DFT results

1. NbWMn4 (space group P-3m1), (0001) in-plane biaxial strain of +3%: r²SCAN+SOC mean atomic volume 12.9 Å³ per atom
2. YRh2Al2 (space group I4/mmm): vdW-DF-cx DOS within ~0.2 eV of E_F 0.496 states/eV per atom
3. Ti5Mo4Ru (space group P4/mmm): PBEsol mean atomic volume 15.0 Å³ per atom
4. HfZrNi8As4 (space group Cmmm), +2% biaxial strain parallel to (100), zero out-of-plane strain: r²SCAN DOS within ~0.4 eV of E_F 0.729 states/eV per atom, E_strained − E_unstrained 12.95 meV per atom, average of the two in-plane principal stresses (tension taken as positive) 7.794 GPa
5. Cu2CdSiSe2Te2 (space group Fmm2): PBEsol elastic-constant Debye temperature T_D 231.9 K
6. PdCo2RhO6 (space group R3), R3-ordered, unlike-pair fraction 100%: PBEsol lattice parameter a 4.964 angstrom, cell parameter along the c axis 13.42 angstrom, mass per unit volume 7.363 g/cm³, average nearest-neighbor distance ⟨d_NN⟩ 1.915 angstrom
7. beta-cristobalite-type GeO2 (space group I-42d): evGW0@r²SCAN calculated band gap 7.11 eV [measured: GeO2 (rutile, P42/mnm): band gap = 4.68 eV (10 K, optical absorption)]
8. C4H6As10 (space group P2_1/c): HSE06+D3(BJ) calculated band gap 0.72 eV
9. IAtCl2 (space group P-1): rVV10 (remark: doubtful: the gap is so narrow that the bands may be inverted) conduction-band effective mass 0.75 m₀
10. Cs2SrSnGeS4 (space group Cm): GW (G0W0 from r²SCAN) calculated band gap 1.98 eV
11. Ni3Ge4 (space group R-3m): SevenNet-l3i5 (machine-learned potential) G_VRH 26.93 GPa, E_Hill 75.55 GPa, elastic stiffness c11 149.5 GPa, elastic stiffness c12 121.4 GPa, elastic stiffness c13 106.1 GPa, elastic stiffness c33 200.2 GPa
12. CuAg3V4O12 (space group Immm), +1.5% biaxial strain in the (001) plane: r²SCAN (remark: doubtful: the average over energy may be far from the value at the Fermi level itself, and can even change the other way) DOS within ~0.4 eV of E_F 0.355 states/eV per atom
13. C6N6O3 (space group P2_1), at 6 GPa: HISS (remark: doubtful) conduction-band effective mass 1.96 m₀
14. TeAsI (space group P21/m): HSE06+D3 calculated band gap 1.31 eV
15. AuCu2Ag (space group I-4m2): EAM (force field) lowest optical phonon frequency at Γ (imaginary shown as negative) 112.9 1/cm
16. Ag3TeSe4 (space group Cmmm), [001] axis strained uniaxially by +0.5%: PBEsol mean atomic volume 21.2 Å³ per atom
17. PbZnTe2 (space group R3m): GW (G0W0 from r²SCAN) calculated E_g (direct) 1.466 eV
18. NaLiMgZrSe4 (space group P2/m): HSE06 calculated band gap 1.34 eV
19. Mn3Co3Ni4 (space group P3m1): PBEsol mean atomic volume 10.3 Å³ per atom
20. Hf4GaSe8 (space group F-43m): HSE06 mean atomic volume 24.0 Å³ per atom
21. Hf2PtS6 (space group R-3): r²SCAN+D3(BJ) bulk modulus B_0 37 GPa
22. ZrSc3N4 (space group Pm-3m): r²SCAN formation energy per atom -2.21 eV/atom
23. Pt4NiCuGa2 (space group P4/mmm): HSEsol mean atomic volume 13.5 Å³ per atom
24. BaMg2P2O8 (space group P-3): SevenNet-0 (machine-learned potential) elastic stiffness c44 21.58 GPa, Poisson's ratio (Hill) 0.335, longitudinal wave velocity of the polycrystalline aggregate 5.655 km/s, transverse wave speed c_T in a polycrystalline solid 2.818 km/s, elastic-constant Debye temperature T_D 375.4 K
25. MgCd2ZnS4 (space group P-42m), lattice fixed to that of MgCd2ZnSe4: PET-MAD-S 1.6 (machine-learned potential) elastic stiffness c44 29.09 GPa, Poisson's ratio (Hill) 0.223, longitudinal wave velocity of the polycrystalline aggregate 4.218 km/s, transverse wave speed c_T in a polycrystalline solid 2.517 km/s, elastic-constant Debye temperature T_D 278.1 K
26. ZrNbGaC (space group P-6m2), P-6m2-ordered, unlike-pair fraction 0%: r²SCAN+rVV10 DOS within ~0.4 eV of E_F 0.376 states/eV per atom, E − E(P-6m2 order, 33% unlike pairs) 22.93 meV per atom
27. CdSn2S3 (space group I4/mmm), I4/mmm atomic arrangement: r²SCAN+rVV10 DOS within ~0.4 eV of E_F 0.063 states/eV per atom
28. Hf2W7 (space group P-3m1), (0001) in-plane biaxial strain of -3%: r²SCAN mean atomic volume 16.4 Å³ per atom
29. SbGaS3 (space group R3m): rev-vdW-DF2 hole effective mass m_h* harmonically averaged over directions 0.556 m₀
30. InGa2TeSe2, sheet, +3% uniaxial strain in its plane, at right angles to a shortest lattice vector: WC conduction-band effective mass 0.15 m₀
31. RbTiBr3 (space group P6_3/mmc), -2.4% biaxial strain parallel to (11-20), zero out-of-plane strain: OFR2 calculated band gap 0.00 eV
32. Mn3Co3Pt2Ni2 (space group P4mm): MACE-MPA-0 (machine-learned potential) bulk modulus B_0 171 GPa